Calculated properties

With r2SCAN, we obtain for trigonal TcCs$_{2}$F$_{6}$ in P-3m1 a mean atomic volume of 19 Å³ per atom. Experiment gives TcCs2F6 (P-3m1) a volume of 18.66 Å³/atom (200 K, diffraction).